| Compound | Space group | System | measured | Method | Result |
|---|---|---|---|---|---|
| As<sub>4</sub>GaIn<sub>3</sub> | I4/mmm, tetragonal | under an applied pressure of 0.5 GPa | - | r2SCAN | lattice constant a 5.604 Å; lattice constant c 11.17 Å; density 6.758 g/cm³; mean distance to the nearest neighbour 2.738 Å; shortest distance from Ga to its first shell of neighbours 2.644 Å; longest distance from Ga to its first shell of neighbours 2.802 Å |
| C<sub>2</sub>H<sub>6</sub>N<sub>10</sub>O<sub>2</sub> | P-1, triclinic | +2% isotropic strain within the (001) plane | unstrained C2H6N10O2 (P-1): volume = 8.77 Å³/atom (298 K, diffraction) | HSE06+D3 | volume 9.3 Å³ per atom |